Calculated properties

Li3In2 [R-3m] / r2SCAN meta-GGA / heat of formation -0.38 eV per atom; vs experiment: formation enthalpy -130.5 kJ/mol (298 K, solution calorimetry in liquid tin)
C2N4Si5 [P31m, trigonal] / DFT (PBE) / heat of formation -0.73 eV per atom
CrLiO4Tc [Imm2, orthorhombic] / r2SCAN+U / heat of formation -2.13 eV per atom
CsKNaP [P-6m2, hexagonal] / LAK / heat of formation -0.35 eV per atom
Cu2BeS2 [Ibam] / HSE06 hybrid DFT / heat of formation -0.52 eV per atom
LiNaS [P2_13, cubic] / r2SCAN meta-GGA / heat of formation -1.34 eV per atom
CuKS3Th [Cmcm, orthorhombic] / r2SCAN meta-GGA / heat of formation -1.70 eV per atom
Li4TeO5 [I4/m] / r2SCAN meta-GGA / heat of formation -1.89 eV per atom
FeSb2Ti6 [P-62m, hexagonal] / DFT (PBE) / heat of formation -0.41 eV per atom
Y2S3 [Pnma] / r2SCAN meta-GGA / heat of formation -2.39 eV per atom; vs experiment: Y2S3 (P21/m): formation enthalpy -1180 kJ/mol (298 K)
BaTe3Tl4 [P4/ncc, tetragonal] / r2SCAN+rVV10 / heat of formation -0.78 eV per atom
AgAu2CsS2 [Cmcm, orthorhombic] / r2SCAN+rVV10 / heat of formation -0.45 eV per atom
L12 trititanium aluminide [Pm-3m, cubic] / DFT (PBE) / heat of formation -0.26 eV per atom; vs experiment: Ti3Al (P63/mmc): formation enthalpy -100 kJ/mol
manganese(III) fluoride [C2/c, monoclinic] / HSE06 hybrid DFT / heat of formation -2.73 eV per atom; vs experiment: formation enthalpy -261 kcal/mol (298.15 K)
(C2H4O2)2(Cl2) [P-1, triclinic] / r2SCAN+D4 / heat of formation -0.50 eV per atom
SnTiZr [P6_3/mmc, hexagonal] / r2SCAN meta-GGA / heat of formation -0.48 eV per atom
orthorhombic silver indium sulfide / DFT (PBE) / heat of formation -0.44 eV per atom
LiCrW2O8 [P2] / r2SCAN meta-GGA / heat of formation -2.38 eV per atom
Ti3TaC2N2 [R-3m] / DFT (PBE) / heat of formation -1.23 eV per atom
ZrVCo [Pnma] / DFT (PBEsol) / heat of formation -0.21 eV per atom
Br2I2Nb [Immm, orthorhombic] / r2SCAN+D4 / heat of formation -0.85 eV per atom
N2TaZr [P6_3/mmc, hexagonal] / r2SCAN meta-GGA / heat of formation -1.51 eV per atom
Mg3GaN3 [R3m] / HSE06 hybrid DFT / heat of formation -0.67 eV per atom
MnZnGe2As4 [Pmc21] / r2SCAN meta-GGA / heat of formation -0.19 eV per atom